Calculated properties

ZnO (F-43m), +1.2% uniaxial strain along [110]; PBE; calculated E_g (direct): 0.582 eV [measured: unstrained ZnO (zinc blende, F-43m): band gap 3.27 eV]
tetragonal sodium zinc antimonide NaZnSb (#129); LDA; average volume per atom: 22.6 Å^3/atom [measured: volume 24.61 Å³/atom (diffraction)]
NiAs-type PtBi (P63/mmc); PBE; density of states within about 0.2 eV of the Fermi energy: 0.484 states/eV per atom; Fermi-surface average of v_F: 8.690 10⁵ m/s
bcc K, -1.6% biaxial strain in the (110) plane; PBE+D3(BJ); density of states within about 0.2 eV of the Fermi energy: 0.722 states/eV per atom; Fermi-surface average of v_F: 8.360 10⁵ m/s; intraband plasma frequency ω_p (isotropic average): 4.301 eV; orientation-averaged ρλ product: 21.15 10⁻¹⁶ Ω m²; E(ε) − E(0): 0.893 meV atom⁻¹; average in-plane stress (tensile positive): -0.126 GPa [measured: unstrained K (Im-3m): plasma energy 3.9 eV]
gamma-MoC (P-6m2); PBE; average volume per atom: 10.4 Å^3/atom
tetragonal ruthenium aluminum nitride RuAlN2 (#115); MACE-MPA-0 (machine-learned potential) (remark: doubtful: it relaxed to a cell whose proportions differ from the given one's by over 8%; without LO-TO splitting); top zone-centre optical mode: 439 cm^-1
orthorhombic SiGe3O8 (#71); PET-OMAD-S (machine-learned potential); shear sound speed (polycrystalline): 4.942 km s⁻¹; Debye temperature from elastic wave velocities: 785.1 K
gamma-VH2 (Fm-3m); PBEsol; e-ph coupling constant: 0.307; electron MFP at room temperature: 6.005 nm
tetragonal sodium aluminum silicide NaAlSi (#129), at 6 GPa; PBEsol; unit-cell parameter a: 3.977 angstrom; unit cell dimension c: 6.957 angstrom; mass density: 2.356 g/cm^3; mean distance to the closest neighbouring atom: 2.637 angstrom; d_min(Al–first shell): 2.509 angstrom; maximum first-shell Al–neighbour separation r_max: 2.509 angstrom [measured: NaAlSi (anti-PbFCl type, P4/nmm) at ambient pressure: a = 4.122, c = 7.363 Å (single crystal, single-crystal XRD)]
wurtzite MgO; PBEsol (remark: without LO-TO splitting); top zone-centre optical mode: 520 cm^-1 [measured: MgO (rocksalt, Fm-3m): highest zone-centre phonon 401 cm⁻¹ (powder, IR absorption)]
Cs2NaYCl6 (Fm-3m); PBE; effective mass of electrons: 1.51 m_e
cubic tin germanide Sn3Ge5 (#215); PBEsol; average volume per atom: 27.1 Å^3/atom